Simulation summary

ordered MgTe0.75Se0.25 in Pmn2_1, no. 31 / HSE / theoretical E_g 3.33 eV
SrAl4O7 in Pnma, no. 62 / HSE / theoretical E_g 5.75 eV; vs observed: SrAl4O7 (C2/c): optical gap = 5.11 eV (powder, doped with 15% Dy3+, combustion synthesis, UV absorption)
La11V4O26 in P-1, no. 2 / HSE / theoretical E_g 0.11 eV
Cr2Te3 in P-31c, no. 163 / r²SCAN / atomic volume 25.7 Å^3/atom; vs observed: volume = 24.27 Å³/atom (diffraction)
CdIn4As4Se in R3m / r2SCAN+rVV10 / density ρ 5.60 g cm⁻³ / energy relative to competing phases 8 meV per atom / cohesive energy per atom 3.11 eV atom⁻¹
SrMg5Sb4 in P-3m1, no. 164 / r2SCAN+rVV10 / κ_L along the highest-κ direction at 300 K (r2SCAN, BTE) 1.63 W/m-K
Ag2CdSnTe4 in I-42m, no. 121 / r2SCAN+rVV10 / atomic volume 33.3 Å^3/atom
NaZn4Sb3 in P6_3/mmc, no. 194 / GGA-PBEsol / net spin moment 0.00 μ_B/atom
BaCuSn2 in Cmcm / GGA-PBEsol / formation energy from the elements -0.48 eV atom⁻¹
perovskite SrIrO3 in Pnma, (120) surface / r²SCAN / WF 4.63 eV; vs observed: SrIrO3 (orthorhombic perovskite, Pnma): work function = 5.3 eV (film, XPS secondary electron cut-off)
Al2(CN2)3 in R-3c, no. 167 / HSE06+D3 / theoretical lowest direct bandgap 4.25 eV / density ρ 2.52 g cm⁻³ / energy relative to competing phases 137 meV per atom
YHfNi in Cmcm, no. 63 / r2SCAN+rVV10 / atomic volume 21.7 Å^3/atom
MnCoGa(110) in I4mm, no. 107 / r²SCAN / WF 4.58 eV
Ge(TeO3)2 in P2_1/c, no. 14 / r2SCANh / ε_s 7.8
Mn2O(BO3) in P2_1/c, no. 14 / r2SCAN+U / minimum optical phonon frequency at q = 0 84 cm-1
α-Mg3Bi2 / r²SCAN / rigidity modulus 17 GPa / elastic modulus 45 GPa; vs observed: shear modulus = 13.4 GPa (resonant ultrasound spectroscopy), Young's modulus = 36 GPa (by resonant ultrasound spectroscopy)